DFT results

OsSbSe [P21/c] by r²SCAN -> lattice thermal conductivity along a at 300 K by the Boltzmann equation in r2SCAN 21.68 W/(m K), lattice thermal conductivity along b at 300 K by the Boltzmann equation in r2SCAN 19.32 W/(m K), lattice thermal conductivity along c at 300 K by the Boltzmann equation in r2SCAN 21.35 W/(m K), free path beyond which half of the heat is carried at 300 K by the Boltzmann equation in r2SCAN 84.9 nm, mean lattice thermal conductivity with one isotope of each element at 300 K by the Boltzmann equation in r2SCAN 21.93 W/(m K), share of the heat-carrying phonons' scattering that is by four-phonon collisions at 300 K by the Boltzmann equation in r2SCAN 2.3 %
La4O4SeS2 [Amm2] by r²SCAN -> lattice thermal conductivity along a at 300 K by the Boltzmann equation in r2SCAN 6.92 W/(m K), lattice thermal conductivity along b at 300 K by the Boltzmann equation in r2SCAN 8.04 W/(m K), lattice thermal conductivity along c at 300 K by the Boltzmann equation in r2SCAN 3.87 W/(m K), free path beyond which half of the heat is carried at 300 K by the Boltzmann equation in r2SCAN 35.4 nm, mean lattice thermal conductivity with one isotope of each element at 300 K by the Boltzmann equation in r2SCAN 6.33 W/(m K), share of the heat-carrying phonons' scattering that is by four-phonon collisions at 300 K by the Boltzmann equation in r2SCAN 5.0 %
Rb2HgSnTe4 [I-42m] by r²SCAN+rVV10 -> lattice thermal conductivity along a at 300 K by the Boltzmann equation in r2SCAN 0.53 W/(m K), lattice thermal conductivity along b at 300 K by the Boltzmann equation in r2SCAN 0.53 W/(m K), lattice thermal conductivity along c at 300 K by the Boltzmann equation in r2SCAN 0.95 W/(m K), free path beyond which half of the heat is carried at 300 K by the Boltzmann equation in r2SCAN 14.7 nm, mean lattice thermal conductivity with one isotope of each element at 300 K by the Boltzmann equation in r2SCAN 0.68 W/(m K), share of the heat-carrying phonons' scattering that is by four-phonon collisions at 300 K by the Boltzmann equation in r2SCAN 12.1 %
Ba2GeAs2 [P2_1/c] by r²SCAN+rVV10 -> lattice thermal conductivity along a at 300 K by the Boltzmann equation in r2SCAN 1.68 W/(m K), lattice thermal conductivity along b at 300 K by the Boltzmann equation in r2SCAN 1.79 W/(m K), lattice thermal conductivity along c at 300 K by the Boltzmann equation in r2SCAN 1.78 W/(m K), free path beyond which half of the heat is carried at 300 K by the Boltzmann equation in r2SCAN 29.2 nm, mean lattice thermal conductivity with one isotope of each element at 300 K by the Boltzmann equation in r2SCAN 1.78 W/(m K), share of the heat-carrying phonons' scattering that is by four-phonon collisions at 300 K by the Boltzmann equation in r2SCAN 5.2 %
Mg4Te3Se [P-4m2] by r²SCAN+rVV10 -> lattice thermal conductivity along a at 300 K by the Boltzmann equation in r2SCAN 10.69 W/(m K), lattice thermal conductivity along b at 300 K by the Boltzmann equation in r2SCAN 10.69 W/(m K), lattice thermal conductivity along c at 300 K by the Boltzmann equation in r2SCAN 8.67 W/(m K), free path beyond which half of the heat is carried at 300 K by the Boltzmann equation in r2SCAN 93.8 nm, mean lattice thermal conductivity with one isotope of each element at 300 K by the Boltzmann equation in r2SCAN 10.50 W/(m K), share of the heat-carrying phonons' scattering that is by four-phonon collisions at 300 K by the Boltzmann equation in r2SCAN 16.0 %
ordered Mg0.5Hg0.5Te [R3m] by r²SCAN+rVV10 -> lattice thermal conductivity along a at 300 K by the Boltzmann equation in r2SCAN 1.77 W/(m K), lattice thermal conductivity along b at 300 K by the Boltzmann equation in r2SCAN 1.77 W/(m K), lattice thermal conductivity along c at 300 K by the Boltzmann equation in r2SCAN 1.13 W/(m K), free path beyond which half of the heat is carried at 300 K by the Boltzmann equation in r2SCAN 16.8 nm, mean lattice thermal conductivity with one isotope of each element at 300 K by the Boltzmann equation in r2SCAN 1.57 W/(m K), share of the heat-carrying phonons' scattering that is by four-phonon collisions at 300 K by the Boltzmann equation in r2SCAN 34.4 %
Sr2BeSi2O7 [P-42_1m] by r²SCAN -> lattice thermal conductivity along a at 300 K by the Boltzmann equation in r2SCAN 5.00 W/(m K), lattice thermal conductivity along b at 300 K by the Boltzmann equation in r2SCAN 5.00 W/(m K), lattice thermal conductivity along c at 300 K by the Boltzmann equation in r2SCAN 4.11 W/(m K), free path beyond which half of the heat is carried at 300 K by the Boltzmann equation in r2SCAN 43.8 nm, mean lattice thermal conductivity with one isotope of each element at 300 K by the Boltzmann equation in r2SCAN 4.76 W/(m K), share of the heat-carrying phonons' scattering that is by four-phonon collisions at 300 K by the Boltzmann equation in r2SCAN 7.0 %
ordered Hg0.25Cd0.75Se [P-43m] by r²SCAN+rVV10 -> lattice thermal conductivity along a at 300 K by the Boltzmann equation in r2SCAN 1.19 W/(m K), lattice thermal conductivity along b at 300 K by the Boltzmann equation in r2SCAN 1.19 W/(m K), lattice thermal conductivity along c at 300 K by the Boltzmann equation in r2SCAN 1.19 W/(m K), free path beyond which half of the heat is carried at 300 K by the Boltzmann equation in r2SCAN 8.0 nm, mean lattice thermal conductivity with one isotope of each element at 300 K by the Boltzmann equation in r2SCAN 1.19 W/(m K), share of the heat-carrying phonons' scattering that is by four-phonon collisions at 300 K by the Boltzmann equation in r2SCAN 44.9 %
Ho6WO12 [R-3] by r²SCAN -> lattice thermal conductivity along a at 300 K by the Boltzmann equation in r2SCAN 3.85 W/(m K), lattice thermal conductivity along b at 300 K by the Boltzmann equation in r2SCAN 3.85 W/(m K), lattice thermal conductivity along c at 300 K by the Boltzmann equation in r2SCAN 5.10 W/(m K), free path beyond which half of the heat is carried at 300 K by the Boltzmann equation in r2SCAN 50.5 nm, mean lattice thermal conductivity with one isotope of each element at 300 K by the Boltzmann equation in r2SCAN 4.27 W/(m K), share of the heat-carrying phonons' scattering that is by four-phonon collisions at 300 K by the Boltzmann equation in r2SCAN 9.5 %
LuBiO3 [R3c] by r²SCAN -> lattice thermal conductivity along a at 300 K by the Boltzmann equation in r2SCAN 3.47 W/(m K), lattice thermal conductivity along b at 300 K by the Boltzmann equation in r2SCAN 3.47 W/(m K), lattice thermal conductivity along c at 300 K by the Boltzmann equation in r2SCAN 3.49 W/(m K), free path beyond which half of the heat is carried at 300 K by the Boltzmann equation in r2SCAN 34.4 nm, mean lattice thermal conductivity with one isotope of each element at 300 K by the Boltzmann equation in r2SCAN 3.48 W/(m K), share of the heat-carrying phonons' scattering that is by four-phonon collisions at 300 K by the Boltzmann equation in r2SCAN 13.7 %
Fe5(PO4)4 [P-1] by r²SCAN (remark: without scattering by spins) -> lattice thermal conductivity along a at 300 K by the Boltzmann equation in r2SCAN 2.69 W/(m K), lattice thermal conductivity along b at 300 K by the Boltzmann equation in r2SCAN 2.68 W/(m K), lattice thermal conductivity along c at 300 K by the Boltzmann equation in r2SCAN 2.25 W/(m K), mean lattice thermal conductivity with one isotope of each element at 300 K by the Boltzmann equation in r2SCAN 2.58 W/(m K), lattice thermal conductivity in its best direction at 300 K by the Boltzmann equation in r2SCAN 2.95 W/(m K)
LuZnPO [R-3m] by r²SCAN -> lattice thermal conductivity along a at 300 K by the Boltzmann equation in r2SCAN 7.37 W/(m K), lattice thermal conductivity along b at 300 K by the Boltzmann equation in r2SCAN 7.37 W/(m K), lattice thermal conductivity along c at 300 K by the Boltzmann equation in r2SCAN 4.18 W/(m K), free path beyond which half of the heat is carried at 300 K by the Boltzmann equation in r2SCAN 43.4 nm, mean lattice thermal conductivity with one isotope of each element at 300 K by the Boltzmann equation in r2SCAN 6.40 W/(m K), share of the heat-carrying phonons' scattering that is by four-phonon collisions at 300 K by the Boltzmann equation in r2SCAN 7.3 %
ordered AuGa0.5Al0.5O2 [P-3m1] by r²SCAN -> lattice thermal conductivity along a at 300 K by the Boltzmann equation in r2SCAN 25.86 W/(m K), lattice thermal conductivity along b at 300 K by the Boltzmann equation in r2SCAN 25.86 W/(m K), lattice thermal conductivity along c at 300 K by the Boltzmann equation in r2SCAN 27.05 W/(m K), free path beyond which half of the heat is carried at 300 K by the Boltzmann equation in r2SCAN 55.0 nm, mean lattice thermal conductivity with one isotope of each element at 300 K by the Boltzmann equation in r2SCAN 26.38 W/(m K), share of the heat-carrying phonons' scattering that is by four-phonon collisions at 300 K by the Boltzmann equation in r2SCAN 11.0 %
Al2SnTe [I-42d] by r²SCAN+rVV10 -> lattice thermal conductivity along a at 300 K by the Boltzmann equation in r2SCAN 19.28 W/(m K), lattice thermal conductivity along b at 300 K by the Boltzmann equation in r2SCAN 19.28 W/(m K), lattice thermal conductivity along c at 300 K by the Boltzmann equation in r2SCAN 16.67 W/(m K), free path beyond which half of the heat is carried at 300 K by the Boltzmann equation in r2SCAN 251.5 nm, mean lattice thermal conductivity with one isotope of each element at 300 K by the Boltzmann equation in r2SCAN 19.54 W/(m K), share of the heat-carrying phonons' scattering that is by four-phonon collisions at 300 K by the Boltzmann equation in r2SCAN 14.4 %
Pd2InO4 [I4_1/a] by r²SCAN (remark: without scattering by electrons; metallic, and in good metals electrons carry most of the heat; the lattice part leaves out scattering by electrons, so may be too high) -> lattice thermal conductivity along a at 300 K by the Boltzmann equation in r2SCAN 7.50 W/(m K), lattice thermal conductivity along b at 300 K by the Boltzmann equation in r2SCAN 7.50 W/(m K), lattice thermal conductivity along c at 300 K by the Boltzmann equation in r2SCAN 4.82 W/(m K), mean lattice thermal conductivity with one isotope of each element at 300 K by the Boltzmann equation in r2SCAN 6.71 W/(m K), lattice thermal conductivity in its best direction at 300 K by the Boltzmann equation in r2SCAN 7.50 W/(m K)
ZnIn2SnO6 [R3] by r²SCAN -> lattice thermal conductivity along a at 300 K by the Boltzmann equation in r2SCAN 7.03 W/(m K), lattice thermal conductivity along b at 300 K by the Boltzmann equation in r2SCAN 7.03 W/(m K), lattice thermal conductivity along c at 300 K by the Boltzmann equation in r2SCAN 6.70 W/(m K), free path beyond which half of the heat is carried at 300 K by the Boltzmann equation in r2SCAN 57.3 nm, mean lattice thermal conductivity with one isotope of each element at 300 K by the Boltzmann equation in r2SCAN 6.97 W/(m K), share of the heat-carrying phonons' scattering that is by four-phonon collisions at 300 K by the Boltzmann equation in r2SCAN 9.0 %
ordered Sn0.5Ge0.5Se [Pmc2_1] by r²SCAN+rVV10 -> lattice thermal conductivity along a at 300 K by the Boltzmann equation in r2SCAN 3.40 W/(m K), lattice thermal conductivity along b at 300 K by the Boltzmann equation in r2SCAN 1.48 W/(m K), lattice thermal conductivity along c at 300 K by the Boltzmann equation in r2SCAN 1.04 W/(m K), free path beyond which half of the heat is carried at 300 K by the Boltzmann equation in r2SCAN 14.3 nm, mean lattice thermal conductivity with one isotope of each element at 300 K by the Boltzmann equation in r2SCAN 2.02 W/(m K), share of the heat-carrying phonons' scattering that is by four-phonon collisions at 300 K by the Boltzmann equation in r2SCAN 12.7 %
ordered LaI1.5Cl1.5 [P-6] by r²SCAN -> lattice thermal conductivity along a at 300 K by the Boltzmann equation in r2SCAN 0.61 W/(m K), lattice thermal conductivity along b at 300 K by the Boltzmann equation in r2SCAN 0.61 W/(m K), lattice thermal conductivity along c at 300 K by the Boltzmann equation in r2SCAN 1.27 W/(m K), free path beyond which half of the heat is carried at 300 K by the Boltzmann equation in r2SCAN 16.2 nm, mean lattice thermal conductivity with one isotope of each element at 300 K by the Boltzmann equation in r2SCAN 0.83 W/(m K), share of the heat-carrying phonons' scattering that is by four-phonon collisions at 300 K by the Boltzmann equation in r2SCAN 8.0 %
tetragonal TlSe by r²SCAN+rVV10 -> lattice thermal conductivity along a at 300 K by the Boltzmann equation in r2SCAN 0.37 W/(m K), lattice thermal conductivity along b at 300 K by the Boltzmann equation in r2SCAN 0.37 W/(m K), lattice thermal conductivity along c at 300 K by the Boltzmann equation in r2SCAN 0.94 W/(m K), free path beyond which half of the heat is carried at 300 K by the Boltzmann equation in r2SCAN 3.6 nm, mean lattice thermal conductivity with one isotope of each element at 300 K by the Boltzmann equation in r2SCAN 0.56 W/(m K), share of the heat-carrying phonons' scattering that is by four-phonon collisions at 300 K by the Boltzmann equation in r2SCAN 33.6 % [observed: thermal conductivity = 0.5 W/(m K) (300 K)]
Cd3Te2S [P3m1] by r²SCAN+rVV10 -> lattice thermal conductivity along a at 300 K by the Boltzmann equation in r2SCAN 3.24 W/(m K), lattice thermal conductivity along b at 300 K by the Boltzmann equation in r2SCAN 3.24 W/(m K), lattice thermal conductivity along c at 300 K by the Boltzmann equation in r2SCAN 2.85 W/(m K), free path beyond which half of the heat is carried at 300 K by the Boltzmann equation in r2SCAN 73.7 nm, mean lattice thermal conductivity with one isotope of each element at 300 K by the Boltzmann equation in r2SCAN 3.14 W/(m K), share of the heat-carrying phonons' scattering that is by four-phonon collisions at 300 K by the Boltzmann equation in r2SCAN 32.0 %
CaTm2Te4 [P2/m] by r²SCAN -> lattice thermal conductivity along a at 300 K by the Boltzmann equation in r2SCAN 2.94 W/(m K), lattice thermal conductivity along b at 300 K by the Boltzmann equation in r2SCAN 3.66 W/(m K), lattice thermal conductivity along c at 300 K by the Boltzmann equation in r2SCAN 2.02 W/(m K), free path beyond which half of the heat is carried at 300 K by the Boltzmann equation in r2SCAN 26.0 nm, mean lattice thermal conductivity with one isotope of each element at 300 K by the Boltzmann equation in r2SCAN 2.81 W/(m K), share of the heat-carrying phonons' scattering that is by four-phonon collisions at 300 K by the Boltzmann equation in r2SCAN 7.8 %
zinc-blende CdTe by r²SCAN -> lattice thermal conductivity along a at 300 K by the Boltzmann equation in r2SCAN 6.11 W/(m K), lattice thermal conductivity along b at 300 K by the Boltzmann equation in r2SCAN 6.11 W/(m K), lattice thermal conductivity along c at 300 K by the Boltzmann equation in r2SCAN 6.11 W/(m K), free path beyond which half of the heat is carried at 300 K by the Boltzmann equation in r2SCAN 179.5 nm, mean lattice thermal conductivity with one isotope of each element at 300 K by the Boltzmann equation in r2SCAN 6.23 W/(m K), share of the heat-carrying phonons' scattering that is by four-phonon collisions at 300 K by the Boltzmann equation in r2SCAN 30.0 % [observed: thermal conductivity = 6.28 W/(m K), thermal conductivity = 7.5 W/(m K) (300 K)]
CsSmMnSe3 [Cmcm] by r²SCAN+rVV10 (remark: without scattering by spins) -> lattice thermal conductivity along a at 300 K by the Boltzmann equation in r2SCAN 2.26 W/(m K), lattice thermal conductivity along b at 300 K by the Boltzmann equation in r2SCAN 0.66 W/(m K), lattice thermal conductivity along c at 300 K by the Boltzmann equation in r2SCAN 1.31 W/(m K), mean lattice thermal conductivity with one isotope of each element at 300 K by the Boltzmann equation in r2SCAN 1.44 W/(m K), lattice thermal conductivity in its best direction at 300 K by the Boltzmann equation in r2SCAN 2.26 W/(m K)
Gd3AlO6 [Cmc21] by r²SCAN (remark: without scattering by spins) -> lattice thermal conductivity along a at 300 K by the Boltzmann equation in r2SCAN 4.58 W/(m K), lattice thermal conductivity along b at 300 K by the Boltzmann equation in r2SCAN 3.71 W/(m K), lattice thermal conductivity along c at 300 K by the Boltzmann equation in r2SCAN 6.07 W/(m K), mean lattice thermal conductivity with one isotope of each element at 300 K by the Boltzmann equation in r2SCAN 4.81 W/(m K), lattice thermal conductivity in its best direction at 300 K by the Boltzmann equation in r2SCAN 6.07 W/(m K)